DFT (PBEsol) run on T′-lanthanum cuprate (I4/mmm), +2.4% uniaxial strain along [110] finished: energy relative to the unstrained structure = 6.007 meV/atom
PBEsol+U run on Ba4AlFeNb2O12 (Amm2) finished: maximum local spin moment = 4.220 μB
hybrid DFT (HSE06) run on Pb2Zn2S3Se (P3m1), on the lattice of Cd2Zn2S3Se finished: calculated band gap = 1.22 eV
LDA+SOC run on Ti3Ta2Cu5 (P3m1) finished: electronic density of states near the Fermi level (within about 0.2 eV) = 1.000 states/eV per atom
DFT (PBEsol) run on VH (vanadium monohydride) (Fm-3m), on the lattice of CoH finished: mean nearest-neighbor separation = 1.826 angstrom, mean bond length between the V site and its 6 nearest neighbours = 1.826 angstrom
DFT (PBE) run on ScInN2 (Fd-3m) finished: electron effective mass m* = 0.24 m₀
MACE-MPA-0+D3(BJ) (machine-learned potential) run on HfSiO4 (hafnium silicate) (P63mc) finished: formation enthalpy = -3.15 eV/atom [measured: HfSiO4 (I41/amd): formation enthalpy = -2050 kJ/mol, or -3.542 eV/atom (powder, 298 K, drop solution calorimetry)]
DFT (PBE) run on Zr3Mo3CN5 (P3m1) finished: calculated density = 7.944 g/cm³, mean nearest-neighbor separation = 2.206 angstrom, lattice parameter along the a axis = 3.171 angstrom, unit-cell edge length c = 15.45 angstrom, mean bond length between the Zr site and its 6 nearest neighbours = 2.271 angstrom
PET-MAD-S 1.6 (machine-learned potential) run on Ba2ZrSi2O8 (P4bm), +3% biaxial strain in the (001) plane finished: energy relative to the unstrained structure = 16.01 meV/atom, mean biaxial stress (tension positive) = 5.628 GPa
HSE06@PBE run on PbSnOCl2 (Pmmn) finished: calculated band gap = 2.57 eV
rev-vdW-DF2 run on Sn5Ge3O8 (Cm), at 1 GPa finished: harmonic mean of the directional hole effective masses = 1.789 m₀
PBE+D3(BJ) run on TaSn2Se6 (P-3m1), +3% biaxial strain in the (0001) plane, other dimensions held finished: mean nearest-neighbor separation = 2.709 angstrom, shortest bond length from Se to its first coordination sphere = 2.671 angstrom, maximum first-shell bond length around selenium = 2.729 angstrom
optB88-vdW run on PtCoGeSi (P21/m) (remark: doubtful: it includes the strain energy of another functional's geometry) finished: formation enthalpy = -0.40 eV/atom
PBE+D4 run on B3N2P (Amm2) finished: electron effective mass m* = 0.19 m₀
DFT (r2SCAN) run on TiN (titanium nitride) finished: elastic constant C44 = 177.2 GPa, isotropic Poisson ratio (VRH) = 0.224, longitudinal acoustic velocity (polycrystalline average) = 10.20 km/s, transverse wave speed cT in a polycrystalline solid = 6.078 km/s, Debye temperature (elastic) = 944.9 K [measured: C44 = 163 GPa (cubic), Poisson's ratio = 0.22, longitudinal speed of sound = 9.4 km/s (Brillouin scattering), transverse speed of sound = 5.72 km/s (Brillouin scattering), Debye temperature = 636 K (B1, calorimetric, computed per mole of metal atoms, not per mole of all atoms, low-temperature specific heat)]
DFT (PBEsol) run on ZrSSe, sheet, on the lattice of PtSSe finished: valence band maximum below the vacuum level = 5.60 eV
PET-OMAD-S (machine-learned potential) run on TaNb3Bi4 (Pmm2) finished: bulk modulus B = 114 GPa
DFT (PBE) run on LaLuO3 (lanthanum lutetium oxide) (P21/m) (remark: doubtful) finished: unit-cell edge length c = 6.618 angstrom
PW91 run on WNb2Mo3Co7 (R3m) finished: magnetization M = 0.16 μ_B/atom
DFT (PBEsol) run on TiMoAl2 (Pmmm) finished: wavenumber of the lowest-lying optical phonon at the Brillouin zone centre (negative if imaginary) = 36.48 cm-1
r2SCAN+rVV10 run on defect chalcopyrite HgGa2Se4 (I-4) finished: formation enthalpy = -0.59 eV/atom
DFT-LDA run on Ga3AlO6 (R3), +1% biaxial strain in the (0001) plane finished: harmonic mean of the directional hole effective masses = 1.507 m₀, energy relative to the unstrained structure = 2.901 meV/atom, mean biaxial stress (tension positive) = 4.962 GPa
DFT (r2SCAN) run on Ge3S2Se (P-3m1) finished: wavenumber of the lowest-lying optical phonon at the Brillouin zone centre (negative if imaginary) = -142.2 cm-1
PET-OMAD-S (machine-learned potential) run on W3Ge2Si4 (I4/mmm), +2.25% biaxial strain in the (001) plane finished: mean atomic volume = 14.4 Å3/atom